r2SCAN meta-GGA gives the (01-15) surface of Mg3Ag4Ga (space group R-3m) an electron work function of 4.01 eV.

r2SCAN meta-GGA predicts that NiNb4Si (space group P4/mcc) has a mean atomic volume of 15.9 Å³ per atom.

r2SCAN meta-GGA gives Au2Pd3Ca (space group P6/mmm) a shear modulus of 46 GPa and a Young's modulus E of 123 GPa.

r2SCAN meta-GGA gives IrBi6O12 (space group R-3) a maximum local magnetic moment of 1.01 Bohr magnetons, a μ_0M_s of 0.00 T and an energy of the lowest non-ferromagnetic order relative to the ferromagnetic state of -83 meV per magnetic atom.

G0W0 from r2SCAN (with r2SCAN's spin-orbit coupling added) gives Au3K3Sb2 (space group R-3m) a minimum vertical band gap from one-shot GW with spin-orbit coupling of 1.57 eV and a calculated difference between the direct and fundamental band gaps (G0W0+SOC) of 0.00 eV.

DFT (PBEsol) gives Pt3LiB (space group P-62m) a ΔH_f of -0.51 eV per atom.

optB86b-vdW gives ReMo2S6 (space group Cm) (no spin) a ΔH_f of -0.76 eV per atom.

r2SCAN meta-GGA gives SrHCl (space group P4/nmm) a mean atomic volume of 19.6 Å³ per atom. As measured, SrHCl (P4/nmm) has a volume of 19.50 Å³/atom (diffraction).

r2SCAN meta-GGA gives AlAg3Mg(110) (space group P4/mmm) (remark: on (110), next to Ag) an E_ads(dissociated H2, adjacent fragments, r2SCAN) of 0.19 eV.

r2SCAN+rVV10 predicts that NaBa3In (space group Cmcm) has a shear modulus of 9 GPa and a Young's modulus E of 22 GPa.

r2SCAN meta-GGA predicts that Ti13In3 (space group P-6m2) has a bulk modulus B_0 of 105 GPa.

r2SCAN meta-GGA predicts that CsSbO2 (space group C2/c) has a calculated electronic band gap of 2.75 eV.

HSE06 hybrid DFT gives BaLiSb (space group P63/mmc) a calculated smallest valence-to-conduction band separation at the same k-point of 1.45 eV.

HSE06 hybrid DFT gives FeZn35O36 (space group P3m1) a calculated electronic band gap of 0.00 eV.

r2SCAN meta-GGA predicts that GaCo5Mn4(101) (space group P4/mmm) has an electron work function of 3.91 eV.

r2SCAN+rVV10 predicts that CaYO(BO3) (space group Pnma) has a bulk modulus B_0 of 104 GPa.

r2SCAN, from the Fermi surface gives Zn2CuNi (space group P4/mmm) a direction-averaged plasma frequency of 7.39 eV.

HSE06 hybrid DFT predicts that W2InAgO8 (space group P2/c) has a ΔH_f of -1.79 eV per atom.

r2SCAN meta-GGA predicts that CsAu3Si2 (space group P6/mmm) has a net magnetization of 0.00 Bohr magnetons per atom.

HSE06 hybrid DFT gives InMgCuTe3 (space group C222) a calculated smallest valence-to-conduction band separation at the same k-point of 1.35 eV and a calculated SOC-corrected band gap of 1.12 eV.

derived from a search for surface states (r2SCAN) predicts that dolomite-type BaTi(BO3)2 (space group R-3) (remark: may differ on a face or cut of like energy) has a bulk bandgap retention at the surface with a semilocal functional of 87 %.

r2SCAN meta-GGA gives Ni3Sn-type Ni3Zr(0001) (no spin) an electron work function of 4.60 eV.

GW (G0W0 from r2SCAN) gives NaScTiO4 (space group Pmc21) (start: r²SCAN) a calculated electronic band gap of 4.71 eV.

r2SCAN meta-GGA gives wulfenite (MoPbO4) a net magnetization of 0.00 Bohr magnetons per atom.

r2SCAN meta-GGA predicts that FeSc2Si2 (space group C2/m) has a mass density of 4.07 g/cc, a decomposition energy ΔE_d (compound minus competing phases) of -6 meV per atom and a density of states at the Fermi energy of 0.39 per eV per atom.

r2SCAN+U predicts that BaMnB2O5 (space group P21/c) has a mass density of 4.17 g/cc and a decomposition energy ΔE_d (compound minus competing phases) of -10 meV per atom.

a hybrid's calculation of manganese's light (HSE06 ΔSCF on r2SCAN+U's structure, scaled to measurement) gives Ca3GeSi2O9 (space group P-1) an emission energy E_em of Mn²⁺ of 1.98 eV.

r2SCAN meta-GGA predicts that Ga2Ti(114) (space group I41/amd) has a surface energy σ of 1.42 J m⁻².

HSE06 hybrid DFT predicts that farringtonite Mg3(PO4)2 (space group P21/c) has a calculated smallest valence-to-conduction band separation at the same k-point of 7.21 eV.

r2SCAN+rVV10 predicts that TaTl3Se4 (space group I-43m) has a mass density of 7.53 g/cc, a decomposition energy ΔE_d (compound minus competing phases) of -45 meV per atom and an E_coh of 3.93 eV per atom.

r2SCAN meta-GGA gives Al3Sr3N5 (space group P-1) a hole polaron level depth (ε_pol − E_VBM) of 0.68 eV and a hole self-trapping energy of 0.244 eV.

r2SCAN meta-GGA predicts that CdPd2Gd2(201) (space group P4/mbm) has an electron work function of 3.34 eV.